GFN1-xTB (tight binding) predicts that wurtzite CuI (P63mc) (-0.8% uniaxial strain along [0001]) has a volume of 29.6 Å³/atom. In the lab, unstrained CuI (P63mc) shows a volume of 28.51 Å³/atom (diffraction).
DFT (PBE) gives GaO₃Sc (R3c, rhombohedral) ((0001) biaxial strain, ε = +2%) (remark: doubtful) an energy relative to the unstrained cell of 9.548 meV/atom.
r2SCAN meta-GGA predicts that ordered W₀.₅Mo₀.₅SeTe (P3m1, trigonal) has a calculated band gap of 0.54 eV.
PBE0 gives ordered GaSb₀.₂₅As₀.₇₅ (P3m1, trigonal) a calculated band gap of 0.97 eV. When GaSb0.25As0.75 (alloy, F-43m) is measured, the band gap is 1.08 eV (film, 300 K, photoemission).
DFT (PBEsol) predicts that SnSi4C5 (R3m) (-1.6% uniaxial strain along [1-100]) has an energy relative to the unstrained cell of 3.620 meV/atom and a uniaxial stress, positive in tension of -6.289 GPa.
PBE0 predicts that BN₂Sc (P3m1, trigonal) has a calculated smallest direct gap of 3.929 eV.
DFT (PBEsol) predicts that cubic perovskite CaO₃Ti has a calculated band gap of 1.89 eV. Measurements on CaO3Ti (perovskite, Pnma) find a band gap of 3.49 eV (commercial sample).
DFT (PBE) predicts that TiBiSc2O6 (R32) (at 4 GPa) has a lattice constant a of 5.577 Å, a lattice constant c of 13.85 Å, a density of 5.911 g/cm³, a mean distance to the nearest neighbour of 2.000 Å, a shortest distance from Ti to its first shell of neighbours of 1.862 Å and a longest distance from Ti to its first shell of neighbours of 1.862 Å.
DFT (PBEsol) gives Nb2VRe (P2/m) (-1% uniaxial strain along [010]) a longest distance from Re to its first shell of neighbours of 2.769 Å and a mean transverse strain of 0.371 %.
r2SCAN meta-GGA gives Ge₂IrNi₂PdSi₂ (Pm, monoclinic) a density of states within about 0.2 eV of the Fermi level of 0.290 states/eV per atom.
r2SCAN meta-GGA predicts that CuInO₄Si (I2₁2₁2₁, orthorhombic) has a volume of 12.3 Å³/atom.
DFT (PBE) gives NaCl-type LaN a longitudinal speed of sound in a polycrystal of 5.688 km/s, a transverse speed of sound in a polycrystal of 3.251 km/s and an elastic Debye temperature of 403.5 K. Experimentally, LaN (Fm-3m) has a Debye temperature of 300 K (calorimetric).
DFT-LDA predicts that B2 AuZn (at a pressure of 10 GPa) has a volume of 14.1 Å³/atom. Experimentally, AuZn (Pm-3m) at ambient pressure has a volume of 15.48 Å³/atom (diffraction).
GW (G0W0@PBE) gives zinc blende CSn (F-43m, cubic) (+1.6% uniaxial strain parallel to [110]) a calculated band gap of 1.17 eV.
BLYP predicts that ordered PdNiGe₀.₅Si₁.₅ (Pm, monoclinic) ((001) biaxial strain, ε = +1%) has a density of states within about 0.2 eV of the Fermi level of 0.311 states/eV per atom.
MACE-MPA-0 (machine-learned potential) predicts that Hf₂KLuO₆ (Pmm2, orthorhombic) (remark: without LO-TO splitting) has a highest zone-center phonon of 746 cm-1.